{"compound": "gallium aluminum antimonide (GaAl2Sb3)", "space_group": "No. 156", "method": "r²SCANh", "calculated min. direct gap [eV]": 1.185}
{"compound": "lithium bismuth oxide (LiBiO2)", "space_group": "No. 166", "method": "r2SCAN meta-GGA", "calculated min. direct gap [eV]": 1.783}
{"compound": "Zn4S3O", "space_group": "No. 8", "system": "(010) in-plane biaxial strain of +1.2%", "method": "PBE+D3(BJ)", "calculated min. direct gap [eV]": 0.661}
{"compound": "Zn2SiO4", "space_group": "I-42d", "system": "+6.75% shear strain between [110] and [001]", "method": "PBE0@PBE", "calculated min. direct gap [eV]": 5.236, "expt.": "unstrained Zn2SiO4 (willemite, R-3): band gap = 5.4 eV"}
{"compound": "cubic GeTe", "space_group": "Fm-3m", "method": "HSE06 hybrid DFT", "calculated min. direct gap [eV]": 0.580}
{"compound": "potassium lithium tantalum oxide (KLiTa2O6)", "space_group": "No. 146", "system": "P = 9 GPa", "method": "HSE06@PBE", "calculated min. direct gap [eV]": 4.864}
{"compound": "indium gallium aluminum arsenide (InGaAlAs3)", "space_group": "No. 8", "method": "PBE0@PBE", "calculated min. direct gap [eV]": 1.945}
{"compound": "Ag4Br3Cl", "space_group": "No. 221", "method": "HSE06 hybrid DFT", "calculated min. direct gap [eV]": 3.865}
{"compound": "scandium lead tantalum oxide (ScPb2TaO6)", "space_group": "No. 25", "system": "uniaxial strain ∥ [001]: -1%", "method": "r2SCAN meta-GGA", "calculated min. direct gap [eV]": 3.242}
{"compound": "SnSiO4", "space_group": "No. 65", "system": "[010], [100] shear strain component = +4.5%", "method": "DFT (PBEsol)", "calculated min. direct gap [eV]": 2.111}
{"compound": "GeSSe", "system": "sheet, on the lattice of SnSSe", "method": "LAK", "calculated min. direct gap [eV]": 1.121}
{"compound": "ScInGa2O6", "space_group": "P3m1", "system": "at 4 GPa", "method": "DFT (PBEsol)", "calculated min. direct gap [eV]": 2.106}
{"compound": "barium zirconium lead oxide (Ba2ZrPbO6)", "space_group": "No. 123", "system": "uniaxial strain ∥ [001]: +1.5%", "method": "PBE0@PBE", "calculated min. direct gap [eV]": 2.757}
{"compound": "yttrium indium gallium sulfide (Y2InGaS6)", "space_group": "No. 187", "method": "HSE06@PBE", "calculated min. direct gap [eV]": 1.406}
{"compound": "NaLi2Bi3S6", "space_group": "C2/m", "system": "+3% biaxial strain in the (010) plane", "method": "PBE+D4", "calculated min. direct gap [eV]": 1.452}
{"compound": "aluminum indium gallium sulfide (AlInGa2S6)", "space_group": "No. 146", "system": "+3% [11-20] uniaxial strain, lateral dimensions fixed", "method": "r2SCAN meta-GGA", "calculated min. direct gap [eV]": 1.605}
{"compound": "3C-silicon carbide", "space_group": "No. 216", "method": "PBE0", "calculated min. direct gap [eV]": 6.539, "expt.": "smallest direct gap = 6.0 eV (3C, 298 K)"}
{"compound": "CdZnSe2", "space_group": "P3m1", "system": "-3% uniaxial strain along [1-100], other dimensions held", "method": "HSE06@PBE", "calculated min. direct gap [eV]": 1.620, "expt.": "unstrained CdZnSe2 (alloy, F-43m): band gap = 2.1 eV (experimental value quoted from Adachi's 2009 compilation)"}
{"compound": "beta-Ca3Al2N4", "system": "uniaxial strain ∥ [001]: -2%", "method": "HSE06@PBE", "calculated min. direct gap [eV]": 3.901}
{"compound": "AsSbSe2Te", "space_group": "R3m", "method": "GW (G0W0 from PBEsol)", "remark": "doubtful: the k-points may have missed a band edge, or a crossing of bands", "calculated min. direct gap [eV]": 0.436}
{"compound": "Pb3STe2", "space_group": "I4/mmm", "system": "on the lattice of Sn3STe2", "method": "r²SCAN+rVV10", "calculated min. direct gap [eV]": 0.309}
{"compound": "yttrium scandium aluminum nitride (YScAlN3)", "space_group": "No. 44", "system": "-3% biaxial (010) strain at constant perpendicular cell length", "method": "PBE+SOC", "calculated min. direct gap [eV]": 1.044}
{"compound": "Cu2ZnSiSe4", "space_group": "I-4", "method": "PBE+D3", "calculated min. direct gap [eV]": 0.695, "expt.": "Cu2ZnSiSe4 (wurtz-stannite, Pmn21): smallest direct gap = 2.35 eV (300 K)"}
{"compound": "indium gallium telluride (InGa3Te4)", "space_group": "No. 156", "method": "r²SCAN+D3(BJ)", "calculated min. direct gap [eV]": 0.840}